Calculated properties

Q: What does r2SCAN0 give for KRbAg2O4 (Amm2) (at 2.5 GPa)?
A: The computed bandgap is 3.49 eV.

Q: What does HSE give for TiWN2 (Pmmn)?
A: The computed bandgap is 0.00 eV.

Task: estimate the DD-RSH-CAM result for MgGa$_2$Se$_3$Te (No. 1) (+0.75% uniaxial strain along [010]).
Answer: computed bandgap 2.92 eV

Q: What does HISS give for Ga4Te3Se3 (P1) (at 4 GPa)?
A: The computed bandgap is 2.21 eV.

Q: What does HSE give for LiAgCu (No. 156)?
A: The computed bandgap is 0.00 eV.

Task: estimate the HSE result for Mg3HgS4 (P-43m) (-2.25% uniaxial strain along [001]).
Answer: computed bandgap 2.83 eV

Q: What does optB88-vdW give for SrAgLaIn (No. 99) (on the lattice of SrMgLaIn)?
A: The computed bandgap is 0.00 eV.

Task: estimate the rMGGAC result for BaO (No. 176).
Answer: computed bandgap 1.83 eV
In experiments on BaO (rocksalt, Fm-3m), the band gap is 4.0 eV.

Task: estimate the GGA-PBEsol result for zinc-blende MnTe (on the lattice of MgTe).
Answer: computed bandgap 0.00 eV
Experimentally, MnTe (zincblende, F-43m) has a band gap of 3.2 eV (film, s-p bandgap, MBE epilayer, optical reflectance).

Q: What does GLLB-SC give for ordered CdS0.25Se0.25Te0.5 (P-42m) (+6.75% shear strain between [001] and [100])?
A: The computed bandgap is 1.05 eV.

Q: What does revM11 give for Cd$_2$Pb$_2$STe$_3$ (No. 156)?
A: The computed bandgap is 5.44 eV.

Task: estimate the r2SCAN+SOC result for In$_7$Sn$_2$ (No. 162) (+1.6% biaxial strain in the (11-20) plane, other dimensions held).
Answer: computed bandgap 0.00 eV

Task: estimate the HSE06+D3(BJ) result for CdNSe$_2$S (No. 2).
Answer: computed bandgap 0.00 eV

Task: estimate the HISS result for TaIrPtAl (No. 160) (on the lattice of TaIrCoAl).
Answer: computed bandgap 0.00 eV

Task: estimate the M06 result for NaAuF6 (R-3m) (at 1.5 GPa).
Answer: computed bandgap 5.39 eV

Q: What does vdW-DF3-opt2 give for pyrite-type TiO$_2$ (No. 205)?
A: The computed bandgap is 1.51 eV.
Experiment gives TiO2 (anatase, I41/amd) a band gap of 3.23 eV.

Task: estimate the WC result for Pt3Al (P-6m2).
Answer: computed bandgap 0.00 eV

Q: What does HSE give for Hf$_2$GaN (No. 194) (+1% uniaxial strain along [1-100])?
A: The computed bandgap is 0.00 eV.

Task: estimate the HSE03 result for Ru7Al2 (P-3m1) (on the lattice of Fe7Al2).
Answer: computed bandgap 0.00 eV

Q: What does TM give for CaOs$_2$Al$_3$ (No. 123)?
A: The computed bandgap is 0.00 eV.

Q: What does HSE06+D3(BJ) give for TiTe$_2$ (No. 8)?
A: The computed bandgap is 0.00 eV.
When TiTe2 (P-3m1) is measured, the band gap is 0 eV (metallic, no gap).

Q: What does DD-r2SCANH give for BaS$_2$ (No. 140)?
A: The computed bandgap is 2.85 eV.
As measured, BaS2 (C2/c) has a band gap of 2.72 eV (nanostructure, diffuse reflectance).

Task: estimate the HSE result for IrPt3Rh4 (R-3m) (at 1.5 GPa).
Answer: computed bandgap 0.00 eV

Q: What does r2SCANh give for Mg$_3$Ga$_2$O$_6$ (No. 160) (-2.4% biaxial strain in the (0001) plane)?
A: The computed bandgap is 4.46 eV.

Q: What does optPBE-vdW give for zinc-blende AlP (No. 216) (+3% biaxial strain in the (111) plane)?
A: The computed bandgap is 1.60 eV.
As measured, unstrained AlP (F-43m) has a band gap of 2.43 eV.

Q: What does r²SCAN give for SrAu$_2$SiS$_3$Se (No. 1)?
A: The computed bandgap is 1.43 eV.

Task: estimate the HSE result for chalcopyrite CuGaSe$_2$.
Answer: computed bandgap 1.36 eV
In the lab, it shows a band gap of 1.68 eV (chalcopyrite, 300 K).

Q: What does HSE give for Nb$_6$AlSn (No. 200)?
A: The computed bandgap is 0.00 eV.

Q: What does BEEF-vdW give for MgCd$_2$HgTe$_4$ (No. 6) (at 2 GPa)?
A: The computed bandgap is 0.57 eV.

Q: What does GGA-PBEsol give for BaSrCo$_3$O$_5$ (No. 38)?
A: The computed bandgap is 0.00 eV.

Task: estimate the PBEsol+SOC result for 1T-MnSe$_2$ (No. 164).
Answer: computed bandgap 0.00 eV

Q: What does r²SCAN give for Sc$_2$SiGeO$_7$ (No. 8) (-0.75% biaxial strain in the (001) plane)?
A: The computed bandgap is 5.07 eV.